DFT results

At the r²SCAN+U level, InVO3 in C2 shows a calculated minimum direct band gap of 1.09 eV.

According to HSE, boric oxide (B2O3) in Cc has a calculated minimum direct band gap of 10.46 eV.

According to HSE, zinc tetraphosphide (ZnP4) in P21/c has a calculated minimum direct band gap of 0.85 eV.

At the r²SCAN+rVV10 level, BiCu3O4 in Ibam shows a calculated minimum direct band gap of 0.51 eV.

At the r²SCAN+rVV10 level, TcCCl7 in Cc shows a calculated minimum direct band gap of 1.00 eV.

At the HSE level, TeO2F2 in I41md shows a calculated minimum direct band gap of 2.76 eV and a calculated band gap with SOC of 2.76 eV.

According to HSE, K4HgCdAsP in R3m has a calculated minimum direct band gap of 1.99 eV and a calculated band gap with SOC of 1.63 eV.

At the r²SCAN+rVV10 level, TiRuS3 in P21/m shows a calculated minimum direct band gap of 0.32 eV.

According to HSE, distrontium germanide (Sr2Ge) in Fm-3m has a calculated minimum direct band gap of 0.76 eV.

At the HSE level, Ra2BiAlO6 in Fm-3m shows a calculated minimum direct band gap of 0.74 eV.

At the r²SCAN+U+rVV10 level, TiN2O6 in P1 shows a calculated minimum direct band gap of 3.27 eV.

According to HSEsol, Cs2SbCl6 in I41/amd has a calculated minimum direct band gap of 0.93 eV, a calculated band gap with SOC of 0.88 eV, a mass density of 3.49 g/cm³ and a formation energy with respect to competing phases of -11 meV per atom.

At the HSE level, InWN3 in P21 shows a calculated minimum direct band gap of 3.40 eV.

According to r²SCANh, Sr5Nb4O15 in P-3c1 has a calculated minimum direct band gap of 4.29 eV, a mass density of 5.49 g/cm³ and a formation energy with respect to competing phases of -19 meV per atom. Measurements on it find a band gap of 4.04 eV (powder, diffuse reflectance onset). Measurements on Sr5Nb4O15 (phase not stated) find a density of 5.49 g/cm³ (from XRD lattice parameters).

At the HSE level, thallium gallium selenide (TlGaSe2) in I4/mcm shows a calculated minimum direct band gap of 0.93 eV and a calculated band gap with SOC of 0.73 eV. Measurements on TlGaSe2 (monoclinic, C2/c) find a band gap of 1.95 eV (indirect).

At the r²SCAN+rVV10 level, Pd2SnS12 in P1 shows a calculated minimum direct band gap of 1.27 eV.